DFT results

| formula | space group | functional | formation energy [eV per atom] | lab value |
|---|---|---|---|---|
| F1 Nb1 O2 | Cmmm | r2SCAN meta-GGA | -3.0 | - |
| O5 V2 | Pnma | r2SCAN+rVV10 | -2.5 | O5 V2 (Pmmn): formation enthalpy -1551 kJ/mol, or -2.296 eV/atom (powder, 298 K, standard enthalpy quoted from the CRC Handbook) |
| Bi1 Nb1 S2 | P63/mmc | r2SCAN meta-GGA | -1.0 | - |
| SrGeS2 | P21/c | r2SCANh | -1.4 | - |